HSE06, with r2SCAN's spin-orbit correction predicts that Ag2 Be1 Ge1 S4 in I4̄ has a calculated bandgap of the photodiode absorber of 2.65 eV.
r2SCAN gives zirconium tungstate in C2/c a density of 6.84 g cm⁻³, a ΔE vs. competing phases of 30 meV atom⁻¹ and a cohesion energy of 6.70 eV per atom. Measurements on ZrW2O8 (cubic, ordered, P213) find a density of 5.0345 g/cm³ (0.3 K).
phonons alone in PBEsol, with the spins held in order, at 300 K predicts that TiNiSi-type MnCoSi has a phonon-limited electron mean free path at 300 K of 5.8 nm and a phonon-limited electrical resistivity at 300 K of 55.63 uOhm cm.
r2SCAN predicts that the (301) surface of Hf1 O1 Zr4 in C2/c has a work function Φ of 3.12 eV.
HSE06 predicts that YbSe2 in I4/mcm (temperature: 300) has a largest principal value of the lattice thermal conductivity tensor at 300 K (HSE06, phonon BTE) of 2.64 W m-1 K-1, an average lattice thermal conductivity without isotope scattering at 300 K from the Boltzmann transport equation using HSE06 of 2.57 W m-1 K-1, a HSE06-BTE ratio of four-phonon to total scattering for heat-conducting modes at T = 300 K of 7.9 %, a phonon mean free path at which the normalized cumulative κ_L reaches 0.5 (BTE with HSE06, T = 300 K) of 13.2 nm, a lattice thermal conductivity along the a axis at 300 K from the Boltzmann transport equation with HSE06 of 2.64 W m-1 K-1 and a lattice contribution to the thermal conductivity along b at 300 K (Boltzmann transport, HSE06 hybrid functional) of 2.64 W m-1 K-1.
HSE06 predicts that β-Si3N4 in P63/m has a lattice thermal conductivity along the a axis at 300 K from the Boltzmann transport equation with HSE06 of 137.82 W m-1 K-1, a lattice contribution to the thermal conductivity along b at 300 K (Boltzmann transport, HSE06 hybrid functional) of 137.82 W m-1 K-1, a c-axis lattice thermal conductivity at 300 K from the Boltzmann transport equation with HSE06 of 325.01 W m-1 K-1, a phonon mean free path at which the normalized cumulative κ_L reaches 0.5 (BTE with HSE06, T = 300 K) of 239.8 nm, an average lattice thermal conductivity without isotope scattering at 300 K from the Boltzmann transport equation using HSE06 of 210.80 W m-1 K-1 and a HSE06-BTE ratio of four-phonon to total scattering for heat-conducting modes at T = 300 K of 1.9 %. As measured, it has a thermal conductivity of 69 W/(m K) (in the basal plane, 300 K) and a thermal conductivity of 180 W/(m K) (β, along c, individual grain in sintered ceramic, thermoreflectance microscopy).
r2SCAN+rVV10 predicts that Cu1 Hg1 I1 Se1 in Pbam has a ΔH_f of -0.23 eV per atom.
HSE06 predicts that ordered CuGaSe₁.₅S₀.₅ in C2 has a ΔH_f of -0.66 eV per atom.
PBEsol+DMFT at 600 K with no U on the anions, paramagnetic, at long wavelengths predicts that ferropseudobrookite (iron dititanate) has a long-wavelength refractive index from DMFT of 2.468.
r2SCAN+rVV10 gives Ba2Sn3S8 in C2/m a density of 4.14 g cm⁻³, a ΔE vs. competing phases of 75 meV atom⁻¹ and a cohesion energy of 4.14 eV per atom.
HSE06+D3 predicts that silicon monoselenide in Cmc2₁ has a lattice thermal conductivity along the a axis at 300 K from the Boltzmann transport equation with HSE06 of 17.41 W m-1 K-1, a lattice contribution to the thermal conductivity along b at 300 K (Boltzmann transport, HSE06 hybrid functional) of 1.67 W m-1 K-1, a c-axis lattice thermal conductivity at 300 K from the Boltzmann transport equation with HSE06 of 14.20 W m-1 K-1, a HSE06-BTE ratio of four-phonon to total scattering for heat-conducting modes at T = 300 K of 17.7 %, a largest principal value of the lattice thermal conductivity tensor at 300 K (HSE06, phonon BTE) of 17.41 W m-1 K-1 and a phonon mean free path at which the normalized cumulative κ_L reaches 0.5 (BTE with HSE06, T = 300 K) of 25.8 nm.
anisotropic Eliashberg theory in r2SCAN gives Cu2 Sc1 in I4/mmm an anisotropic Eliashberg T_c (r2SCAN, with any spin-orbit correction) of 0.0 K.
r2SCAN+rVV10 predicts that Ac3 Na1 Se4 in Pm3̄m has a modulus of rigidity (G) of 30 GPa and an E-modulus of 78 GPa.
HSE06 gives Cu3 Te3 Y1 in R3̄ a calculated lowest direct bandgap of 1.79 eV. Experimentally, Cu3 Te3 Y1 (trigonal, P-3) has a band gap of 0.72 eV (thermal gap from conductivity).
r2SCAN+rVV10 predicts that strontium peroxide in I4/mmm has a density of 4.83 g cm⁻³, a ΔE vs. competing phases of -113 meV atom⁻¹ and a cohesion energy of 4.71 eV per atom. In experiments on it, the density is 4.71 g/cm³ (tetragonal, X-ray density).
r2SCAN predicts that the (100) surface of gadolinium indate in Pnma has a specific surface energy of 1.32 J/m^2.
r2SCAN+rVV10 predicts that I3 Rh1 Te6 in R3̄c has a r2SCAN phonon thermal conductivity in the a direction at 300 K from Boltzmann transport theory of 0.46 W m-1 K-1, a lattice thermal cond. κ_latt ∥ b (T = 300 K, r2SCAN, Boltzmann eq.) of 0.46 W m-1 K-1, a phonon thermal conductivity along the c axis at 300 K from r2SCAN Boltzmann transport calculations of 1.79 W m-1 K-1, a Λ at κ_cum/κ_L = 0.5 (r2SCAN phonon BTE, 300 K) of 12.0 nm, an isotopically pure average lattice thermal conductivity at 300 K (r2SCAN, BTE) of 0.91 W m-1 K-1 and a relative weight of four-phonon processes in the scattering of heat-conducting phonons at 300 K (r2SCAN Boltzmann transport) of 17.0 %.
optB88-vdW gives B2 cobalt aluminide in Pm3̄m a density of 6.20 g cm⁻³, a ΔE vs. competing phases of -93 meV atom⁻¹ and a N(E_F) of 0.38 per eV per atom. Measurements on it find a density of 6.04 g/cm³ (given as specific gravity).
r2SCAN+rVV10 predicts that Ag1 Ba1 P1 in P6₃/mmc has a V/N of 25.7 Å3/atom. Experimentally, Ag1 Ba1 P1 (P63/mmc) has a volume of 25.76 Å³/atom (diffraction).
evGW0 gives zinc cyanamide in I4̄2d a calculated band gap of 5.94 eV. In experiments on it, the band gap is 4.32 eV (indirect gap).
Eliashberg theory (on r2SCAN's linear response, with PBEsol's spin-orbit correction) predicts that LuPtAl in P-62m has a γ (r2SCAN, with SOC correction if any) of 4.48 mJ/(mol K²), an anisotropic Eliashberg T_c (r2SCAN, with any spin-orbit correction) of 0.1 K, an electron-phonon coupling constant λ of 0.36, a superconducting critical temperature T_c from the isotropic Eliashberg equations of 0.0 K, a r2SCAN λ⟨ω²⟩ with spin-orbit correction where applied of 97 meV² and an Allen-Dynes logarithmic average frequency ω_ln (r2SCAN, any SOC correction included) of 11.9 meV.
r2SCAN gives Cu5 La2 Rh5 in Pmmm a net spin moment of 0.00 μB per atom.
HSE06 predicts that gadolinium chromite in Pnma (remark: with a line 92% as strong at 453 cm⁻¹) has a HSE06 frequency of the most intense IR mode of 399 cm^-1.
r2SCAN predicts that the (101̄) surface of As1 Be1 P1 Sn1 in Cc (remark: may be polar) has a specific surface energy of 0.93 J/m^2.